Calculated properties

1. tetragonal V$_{2}$YDyO$_{8}$ (I-4m2, #119): DFT (r2SCAN) magnetic moment per atom 0.42 μ_B/atom
2. hexagonal MgCN$_{2}$ (magnesium carbodiimide) (P6$_{3}$/mmc, #194): DFT (PBEsol) minimum optical phonon frequency ω$_{min}$ at the Γ point (imaginary modes negative) 30.33 cm-1, isotropic average of the lattice thermal conductivity tensor at room temperature 21.18 W/mK, basal-plane (⊥ c) lattice thermal conductivity at room temperature 21.07 W/mK, lattice contribution to the c-axis thermal conductivity at room temperature 21.42 W/mK, directionally averaged lattice thermal conductivity at room temperature without isotope scattering 21.73 W/mK
3. BaCaY4O8 (F-43m): DFT (PBEsol) average electron effective mass 0.45 m₀
4. HfSi2GeO8 (Cmm2): hybrid DFT (HSE06) calculated energy band gap 4.65 eV
5. rhombohedral Sc$_{2}$PO (R-3m, #166): SCAN volume 14.6 Å³/atom
6. orthorhombic Ru$_{2}$C (Pnnm, #58), cell parameters taken from Co$_{2}$C: DFT-LDA D(E) averaged from about 0.2 eV below to about 0.2 eV above E$_{F}$ 0.806 states/eV per atom
7. tetragonal Pd$_{3}$Sc$_{2}$Mg (P4/mmm, #123), +1.2% [110] uniaxial strain: DFT (r2SCAN) calculated energy band gap 0.00 eV
8. trigonal B$_{4}$N$_{2}$PAs (P3m1, #156): GFN1-xTB (tight binding) (remark: without LO-TO splitting) highest-frequency Γ mode without LO–TO splitting 966 cm-1
9. orthorhombic GaBNP (Pmc2$_{1}$, #26), cell parameters taken from AlBNP: hybrid DFT (HSE06) calculated minimum direct band gap 1.201 eV
10. 1T-palladium diselenide, at a pressure of 5 GPa: HSE12s (remark: doubtful) average band velocity magnitude at E$_{F}$ 5.952 10⁵ m/s
11. InGa6P4Sb3 (Cm): DFT (r2SCAN) (remark: without LO-TO splitting) highest-frequency Γ mode without LO–TO splitting 358 cm-1
12. Co2SnGe2 (P-3m1): DFT (PBEsol) volume 15.0 Å³/atom
13. Na2LiPSe4 (I-4): hybrid DFT (HSE06) calculated energy band gap 2.40 eV
14. CsCdSb (P63/mmc): PBEsol+D3(BJ) volume 36.7 Å³/atom
15. rhombohedral Sn$_{2}$Ag$_{2}$AuSb (R-3m, #166): hybrid DFT (HSE06) D(E) averaged from about 0.2 eV below to about 0.2 eV above E$_{F}$ 0.403 states/eV per atom
16. tetragonal Pd$_{2}$CoCr (P4/mmm, #123): HISS (remark: doubtful: it relaxed to a cell whose proportions differ from the given one's by over 8%) bulk modulus B$_{0}$ 128 GPa
17. tetragonal ScCaSb (I4/mmm, #139): DFT (r2SCAN) D(E) averaged from about 0.2 eV below to about 0.2 eV above E$_{F}$ 1.029 states/eV per atom, G$_{H}$ 31.79 GPa, Young's modulus E in the Hill approximation 79.32 GPa, elastic stiffness coefficient c$_{11}$ 91.83 GPa, elastic stiffness coefficient c$_{12}$ 31.42 GPa, elastic stiffness coefficient c$_{13}$ 29.06 GPa
18. cubic ZnCo$_{4}$Sc (F-43m, #216), +1.5% [111] uniaxial strain: PET-OMat-S (machine-learned potential) volume 13.0 Å³/atom
19. trigonal La$_{2}$S$_{2}$Te (P-3m1, #164): hybrid DFT (HSE06) calculated minimum direct band gap 3.071 eV
20. trigonal Al$_{2}$Pt$_{2}$Ir (P-3m1, #164), at a pressure of 20 GPa: DFT (r2SCAN) volume change -7.792 %
21. zinc-blende copper monoxide, [110] axis strained by +2.4%, remaining dimensions unchanged: DFT (PBEsol) (remark: without LO-TO splitting) highest-frequency Γ mode without LO–TO splitting 309 cm-1 [experiment: unstrained CuO (monoclinic (tenorite), C2/c): highest zone-centre phonon = 625 cm⁻¹ (powder, 300 K, Raman spectroscopy)]
22. omeiite (OsAs$_{2}$): DFT (PBEsol) volume 16.8 Å³/atom [experiment: volume = 16.82 Å³/atom (diffraction)]
23. cubic SnAgPdHf (F-43m, #216): DFT-LDA D(E) averaged from about 0.2 eV below to about 0.2 eV above E$_{F}$ 0.345 states/eV per atom, average band velocity magnitude at E$_{F}$ 6.939 10⁵ m/s
24. tetragonal Sc$_{3}$Cu$_{3}$SiSe$_{8}$ (P-4, #81), (001)-plane biaxial strain: -1.2%: DFT (PBEsol) (remark: without LO-TO splitting) highest-frequency Γ mode without LO–TO splitting 401 cm-1
25. trigonal AlGa$_{2}$PSb$_{2}$ (P3m1, #156), (10-10)-plane biaxial strain: -2%: DFT (r2SCAN) D(E) averaged from about 0.2 eV below to about 0.2 eV above E$_{F}$ 0.025 states/eV per atom, strain energy 8.720 meV per atom, average in-plane stress (tensile positive) -2.735 GPa
26. rhombohedral Ca$_{2}$PBr (R-3m, #166): HSE06@PBE calculated energy band gap 2.39 eV
27. fluorite-type strontium dichloride (Fm-3m, #225), -2.4% [110] uniaxial strain: HSE06+D3 minimum optical phonon frequency ω$_{min}$ at the Γ point (imaginary modes negative) 130.9 cm-1
28. orthorhombic ZrAl$_{2}$O$_{5}$ (Cmcm, #63): evGW0@r2SCAN calculated minimum direct band gap 7.469 eV
29. monoclinic W$_{2}$VN$_{3}$ (Cm, #8), cell parameters taken from TaW$_{2}$N$_{3}$: hybrid DFT (HSE06) calculated energy band gap 0.00 eV
30. orthorhombic GaIn$_{4}$N$_{5}$ (Immm, #71): r2SCAN+D3(BJ)-ATM reciprocal of the direction-averaged inverse hole effective mass 0.574 m₀
31. tetragonal InScGd$_{2}$O (P4/mmm, #123): DFT (PBEsol) (remark: not the ground state) Debye temperature from elastic wave velocities 304.9 K
32. tetragonal Ag$_{4}$Rh (I4/m, #87), [001] axis strained by +2.4%, remaining dimensions unchanged: hybrid DFT (HSE06) (remark: without LO-TO splitting) highest-frequency Γ mode without LO–TO splitting 160 cm-1